DFT results

Calculations on rhombohedral TiSn$_3$S$_8$ (space group R$\bar{3}$m) (uniaxially strained by +1% along [1$\bar{1}$00]) with hybrid DFT (HSE06) yield a calculated bandgap energy of 1.38 eV.

Experimentally, GeTe (Fm-3m) has a volume of 26.81 Å³/atom (diffraction). Calculations on α-germanium telluride (space group R3m) with DFT-PBE yield a mean atomic volume of 28.2 Å³ per atom.

Measurements on AlP (F-43m) find an electronic permittivity of 7.5 (300 K) and a refractive index of 3.03 (near the band gap wavelength). Calculations on zinc-blende aluminum phosphide with DFT (LDA) yield a mean high-frequency relative permittivity of 8.322, a static refractive index n(0) averaged over directions of 2.885 and an optical birefringence (extraordinary minus ordinary) of 0.000.

With DFT-PBE, we obtain for Ta3W4Ag (space group Pm) (at 15 GPa) a maximum first-shell Ta–neighbour separation r$_{max}$ of 3.204 Å and a volume change of -5.599 %.

With DFT-PBEsol, we obtain for trigonal Hf$_5$VC$_4$ (space group P$\bar{3}$m1) a ΔH$_f$ of -0.67 eV per atom.

Calculations on bcc cobalt with BLYP (remark: doubtful: the cell is unstable against strain in DFT) yield an elastic tensor component C$_{11}$ of 153.6 GPa, an elastic tensor component C$_{12}$ of 191.8 GPa and an elastic tensor component C$_{44}$ of 103.9 GPa.

With DFT (r2SCAN), we obtain for rhombohedral Ga$_3$AlP$_4$ (space group R3m) a calculated minimum direct band gap of 2.191 eV.

Calculations on trigonal Al$_3$NP$_2$ (space group P3m1) (+1.5% (0001) biaxial strain) with DFT-PBE yield a calculated minimum direct band gap of 0.188 eV.

Calculations on Ca4P2O (space group I4/mmm) (+0.75% biaxial strain in the (110) plane) with DFT (LDA) (remark: doubtful) yield a static dielectric constant κ of 29.8.

In the lab, SnI2 (monoclinic, C2/m) shows a density of 5.28 g/cm³. With rVV10, we obtain for monoclinic tin(II) iodide (space group C2/m) a theoretical density of 4.995 g cm⁻³, an average nearest-neighbor distance of 3.235 Å, a unit-cell parameter a of 7.863 Å, a b-axis length of 4.540 Å, a c-axis lattice parameter of 6.939 Å and a conventional-cell β of 90.03 deg.

Calculations on hexagonal SnSiO$_4$ (space group P6$_3$) with DFT-PBEsol (remark: doubtful: it includes the strain energy of another functional's geometry) yield a ΔH$_f$ of -2.03 eV per atom.

In experiments on HfO2 (phase not stated), the formation enthalpy is -1113.7 kJ/mol. With AM05, we obtain for rutile hafnium oxide (remark: doubtful: it includes the strain energy of another functional's geometry) a ΔH$_f$ of -3.43 eV per atom.

Calculations on triclinic H$_{12}$CuSnN$_2$O$_6$ (space group P$\bar{1}$) with PBEsol+D3 yield a magnetization M of 0.05 μB/atom.

Calculations on orthorhombic K$_2$LiSb (space group Cmcm) with PBE+U yield a polycrystalline transverse sound velocity of 1.862 km/s and a Debye characteristic temperature from elastic data of 186.1 K.

In the lab, unstrained FeCoPtNi (alloy, Fm-3m) shows a saturation moment per atom of 1.452 μB (50 K, isothermal magnetization). With revTPSS, we obtain for FeCoPtNi (space group Pmmm) (+0.8% biaxial strain in the (010) plane) a magnetization M of 1.41 μB/atom.

Calculations on trigonal CdZnSSe (space group P3m1) (at 2 gigapascals) with DFT-PBEsol (remark: without LO-TO splitting) yield a maximum zone-center phonon frequency (no LO-TO splitting) of 292 cm-1.

Calculations on rhombohedral Mg$_4$ZnO$_5$ (space group R$\bar{3}$m) (-1.5% (10$\bar{1}$0) biaxial strain) with SevenNet-l3i5+D3(BJ) (machine-learned potential) yield a mean atomic volume of 9.2 Å³ per atom.

Measurements on MoN (P63mc) find a volume of 10.01 Å³/atom (diffraction). Calculations on hexagonal molybdenum mononitride (space group P6$_3$/mmc) with DFT-PBEsol yield a mean atomic volume of 9.8 Å³ per atom.

With vdW-DF-C09, we obtain for tetragonal SrSnHf$_2$O$_6$ (space group P4/mmm) (remark: doubtful) a hole effective mass (harmonic mean over directions) of 1.478 m_e.

With DFT-PBEsol, we obtain for monoclinic MgZnSi$_2$N$_4$ (space group Pc) (at 20 gigapascals) an electron effective mass of 0.39 m_e.

With DFT (r2SCAN), we obtain for tetragonal LaBiAl$_2$O$_6$ (space group I$\bar{4}$2m) (at 1.5 gigapascals) a mean atomic volume of 10.7 Å³ per atom.

Calculations on tetragonal Ba$_2$PbSnO$_6$ (space group P4/mmm) (uniaxially strained by -1% along [110]) with PET-OMAD-S (machine-learned potential) yield a mean atomic volume of 14.8 Å³ per atom.

Calculations on tetragonal SrNbO$_3$ (space group P4/mbm) with DFT-PBEsol yield a ΔH$_f$ of -2.96 eV per atom.

Calculations on a sheet of Nb2MoWS8 (+1% biaxial strain in its plane) with DFT (LDA) yield a DOS within ~0.2 eV of E$_F$ of 0.361 states/eV per atom.

When CsPbI2Br (P21/m) is measured, the volume is 48.16 Å³/atom (295 K, diffraction). With revPBE+D3(BJ), we obtain for orthorhombic CsPbI$_2$Br (space group Pmmm) (input structure in space group P21/m) a mean atomic volume of 45.5 Å³ per atom.

With DFT-PBEsol, we obtain for tetragonal Sr$_3$ZrOsO$_7$ (space group I4mm) a unit-cell parameter a of 4.000 Å, a c-axis lattice parameter of 20.70 Å, a theoretical density of 6.580 g cm⁻³ and an average nearest-neighbor distance of 2.141 Å.

Calculations on NbWS2Se2 (space group P3m1) (+3% biaxial strain in the (0001) plane) with PBE+D3(BJ) yield a (0001) out-of-plane strain of -0.856 %.

With SevenNet-0 (machine-learned potential), we obtain for tetragonal B$_2$SbAs (space group P$\bar{4}$m2) a G$_H$ of 50.87 GPa, a Young's modulus (Voigt–Reuss–Hill average) of 134.0 GPa, an elastic tensor component C$_{11}$ of 204.0 GPa, an elastic tensor component C$_{12}$ of 64.41 GPa, an elastic tensor component C$_{13}$ of 98.37 GPa and an elastic tensor component C$_{33}$ of 169.0 GPa.

Calculations on HfTiRu2O8 (space group P2/m) (+1.2% uniaxial strain along [100]) with PET-OMAD-S (machine-learned potential) yield a mean atomic volume of 11.0 Å³ per atom.

With r2SCAN+D3(BJ), we obtain for WMoS2Se2 (space group P-3m1) (+1% uniaxial strain along [1-100]) (remark: doubtful) an electron effective mass of 0.71 m_e.

With PET-OMAD-S (machine-learned potential), we obtain for trigonal Ag$_2$CuBi (space group P3m1) (at 2.5 gigapascals) a mean atomic volume of 18.7 Å³ per atom.

Calculations on monoclinic SnSi$_2$GeO$_8$ (space group C2) (uniaxially strained by +1.2% along [010]) with DFT-PBE yield a calculated bandgap energy of 3.48 eV.